First-principles data

We ran DFT (PBEsol) on a neutral Ba vacancy (site 1 of 2) in 4H-BaMnO3 (P63/mmc) (40-atom cell, from the pure elements) (remark: not the ground state) and found that its formation energy is 7.74 eV.
We ran r2SCAN+D3(BJ) on ZnScGaO4 (Imma) and found that its mean electron effective mass is 0.31 m_e.
When the (1 0 0) surface plane of TlBiSSe (C2/m) (15.1 Å film) is calculated with DFT (PBE), the electron affinity is 3.50 eV.
We ran rev-vdW-DF2 on the neutral iron vacancy in iron monoselenide (FeSe) (P4/nmm) (under -1.5% of biaxial strain in the (001) plane, 32-atom cell) (remark: doubtful) and found that its mean outward shift of the defect site's first shell of neighbours is -0.024 Å and its largest shift of a host atom is 0.043 Å.
When the (0 1 0) surface plane of ScInS3 (Cm) (7.6 Å film) is calculated with HSE06 hybrid DFT, the ionization energy is 7.05 eV.
We ran DFT (PBEsol) on a neutral selenium antisite on the phosphorus site in a sheet of MnP2GeSe6 (30-atom cell) and found that its height between the outermost atoms is 3.424 Å, its mean outward shift of the defect site's first shell of neighbours is 0.209 Å and its largest shift of a host atom is 0.423 Å.
We ran DFT (PBE) on the (100) surface of CaPbB4C4 (I422) (5.4 Å film) and found that its surface energy is 1.91 J/m2.
When Ga3AlAs3Sb (Pmm2) is calculated with DFT (PBEsol), the theoretical widest gap near the Fermi level is 0.327 eV and the theoretical gap between filled and empty levels is 0.327 eV.
We ran DFT (PBEsol) on Mg2InGa3O8 (R-3m) and found that its lattice constant a is 5.976 Å, its lattice constant c is 15.00 Å, its density is 5.377 g/cm³, its mean distance to the nearest neighbour is 2.005 Å and its mean distance from Mg to its 4 nearest neighbours is 1.995 Å.
When a neutral nitrogen antisite on the gallium site in GaAl2N3 (Cmc2_1) (24-atom cell) is calculated with PBEsol+D3, the theoretical widest gap near the Fermi level is 0.603 eV and the theoretical gap between filled and empty levels is 0.494 eV. Experimentally, GaAl2N3 (alloy, P63mc) has a band gap of 4.87 eV (film, optical transmittance and reflectance).
We ran DFT (PBEsol) on the (11-20) surface plane of Fe2AsI (P-6m2) (5.6 Å film) and found that its mean distance to the nearest neighbour is 2.355 Å, its distance between the film's outermost nuclei is 5.767 Å and its shortest distance between two atoms is 2.120 Å.
When Cd3ZnS2Se2 (Cm) is calculated with HSE06 hybrid DFT, the theoretical band gap is 2.04 eV.
We ran r2SCAN meta-GGA on Th4Al7Zn (C2221) (middle pair) and found that its shortest distance between the two Zn atoms is 4.914 Å.
When Sn2SSe3 (P2_1/m) is calculated with PET-OMAD-S+D3(BJ) (machine-learned potential) (remark: doubtful: it relaxed to a cell whose proportions differ from the given one's by over 8%), the volume is 22.9 Å³/atom.
When Mg2BeCd2Te5 (R3m) is calculated with PET-OMat-S (machine-learned potential), the elastic constant C44 is 12.36 GPa, the Poisson's ratio (Hill average) is 0.335, the longitudinal speed of sound in a polycrystal is 3.435 km/s, the transverse speed of sound in a polycrystal is 1.713 km/s and the elastic Debye temperature is 178.7 K.
We ran DFT (PBEsol) on SiGeO4 (P21) and found that its formation energy is -2.17 eV/atom.
When the neutral aluminum vacancy (14-fold site) in LuCu4Al8 (Immm) (26-atom cell) is calculated with DFT (PBE), the density of states within about 0.4 eV of the Fermi level is 0.272 states/eV per atom.
When an atomically thin sheet of WMo3SSe7 (Cm) (1 layer) is calculated with DFT (PBE) (remark: doubtful), the ionization energy is 5.44 eV.
When PdNiAlBi (Pmn2_1) is calculated with DFT (PBE), the formation energy is -0.33 eV/atom.
We ran HSE06@PBE on wurtzite gallium mononitride and found that its theoretical smallest direct gap is 3.199 eV. Measurements on GaN (P63mc) find a band gap of 3.3 eV (wurtzite).
When an atomically thin sheet of Ga4Te2SeS (Pm) (1 layer) is calculated with PBE+D3(BJ), the cleavage energy is 0.30 J/m2.
We ran HSE06@PBE on the (1 0 0) surface plane of SrAgSF (P4/nmm) (4.0 Å film) and found that its theoretical smallest direct gap is 2.275 eV.
We ran AM05 on GeSi5 (P3m1) and found that its theoretical widest gap near the Fermi level is 0.533 eV and its theoretical gap between filled and empty levels is 0.533 eV.
When a (100) film of HfZrSi2 (about 11 Å thick (on the ordered crystal's own axes), with Sc for the outermost Zr) is calculated with r2SCAN meta-GGA, the work function is 3.55 eV.
When the (110) surface of Ni2ZnGa (P4/mmm) (10.1 Å film) is calculated with DFT (PBE), the density of states within about 0.2 eV of the Fermi level is 0.561 states/eV per atom.
When an atomically thin sheet of Sn3Ge5S4Se4 (Pm) (1 layer) is calculated with DFT-LDA (remark: doubtful), the electron affinity is 4.23 eV.
When SbAsTa2O8 (Pnn2) is calculated with DFT-LDA, the hole mass (harmonic mean over directions) is 3.354 m_e.
We ran DFT (PBE) on sulfur replacing nitrogen in Nb2CN (Imm2) (1 in 8) and found that its substitution energy is 0.85 eV.
We ran DFT (PBEsol) on the (001) surface of CoPd (C2/m) (13.1 Å film) and found that its work function is 4.87 eV.
We ran vdW-DF-C09 on Cd substituting for Ag in LiAg2Ga (Fm-3m) (1 in 16) (remark: doubtful: it includes the strain energy of another functional's geometry) and found that its substitution energy is 0.10 eV.
We ran DFT-LDA on phosphorus replacing carbon (6-fold site) in Ti4C3 (R-3m) (1 in 12) (remark: doubtful: it includes the strain energy of another functional's geometry) and found that its substitution energy is -1.53 eV.
When the (110) surface of FePtGa2 (P4/mmm) (6.3 Å film) is calculated with DFT (PBEsol) (remark: doubtful), the density of states within about 0.2 eV of the Fermi level is 1.029 states/eV per atom.